Computed values

| Crystal | Space group | System | Method | Remark | Result | experiment |
|---|---|---|---|---|---|---|
| InAlO3 | R32, No. 155 | - | SevenNet-0 (machine-learned potential) | - | heat of formation -2.2 eV atom⁻¹ | - |
| 2H-AlP | - | (10-10) surface plane, film 16.7 angstroms in thickness | PET-MAD-S 1.6 (machine-learned potential) | - | surface energy per unit area 0.9 J/m² | - |
| AlInGa2Sb4 | Pm | - | PBEsol | - | heat of formation -0.1 eV atom⁻¹ | - |
| Hf5Ga3 | P63/mcm, No. 193 | - | PBE | doubtful: the average over energy may be far from the value at the Fermi level itself, and can even change the other way | average DOS within approximately ±0.4 eV of the Fermi level 0.691 states/eV per atom | - |
| ordered PbS0.5Se0.5 | R-3m, No. 166 | (11-20) surface plane, film 8.5 angstroms in thickness | LDA | - | calculated E_gap 1.0 eV | bulk PbS0.5Se0.5 (alloy, Fm-3m): band gap 0.33 eV (300 K) |
| NbSTe | R3m | sheet, 1 layer | vdW-DF-C09 | doubtful | work function φ 5.3 eV | - |
| In5P3Sb2 | R3m | Si substituting for Sb (site 2 of 2), 16.7% Si | LDA | - | calculated occupied-unoccupied gap 0.000 eV | - |
| ordered Zr0.5Ti0.5SiO4 | P1, No. 1 | - | PBEsol | - | enthalpy of mixing ΔH_mix from the C2 end members TiSiO4 and ZrSiO4 4.174 meV atom⁻¹ | - |
| zircon (ZrSiO4) | - | (1 1 0) surface plane, film 9.4 angstroms in thickness | HSE06@PBE | - | VBM depth below vacuum 9.1 eV | - |
| VPt3 | Pm-3m | Ta substituting for V, 1 in 8 | MACE-MPA-0 (machine-learned potential) | - | substitution energy E_sub -0.7 eV | - |
| SrBiO2I | Cmcm, No. 63 | (1 0 0) surface plane, film 5.9 angstroms in thickness | r2SCAN+D3(BJ) | doubtful: it includes the strain energy of another functional's geometry | surface energy per unit area 0.9 J/m² | - |
| Cs2SnI6 double perovskite | - | (1 1 1) surface plane, film 13.9 angstroms in thickness | PBE0@PBE | - | VBM depth below vacuum 6.8 eV | Cs2SnI6 (Fm-3m): ionisation energy 5.94 eV (powder, 300 K, UPS) |
| LuVS4 | I41/amd | Hf substituting for V, 1 in 6 | AM05 | doubtful: it includes the strain energy of another functional's geometry | substitution energy E_sub -0.4 eV | - |
| AgCuS | Cmcm | (100) surface, 7.8 Å film | HSE06 | - | calculated E_gap 2.5 eV | bulk AgCuS (room-temperature orthorhombic (beta), Cmc21): band gap 0.9 eV (optical diffuse reflectance) |
| B3N2P | P3m1, No. 156 | oxygen substituting for nitrogen (ON) (site 1 of 2), doped with 25% oxygen | LDA | - | average DOS within approximately ±0.4 eV of the Fermi level 0.071 states/eV per atom | - |
| CuPt-ordered In0.5Ga0.5As | R3m, No. 160 | (11-20) surface plane, film 8.4 angstroms in thickness | PBE+D3(BJ) | doubtful: it includes the strain energy of another functional's geometry | surface energy per unit area 0.7 J/m² | - |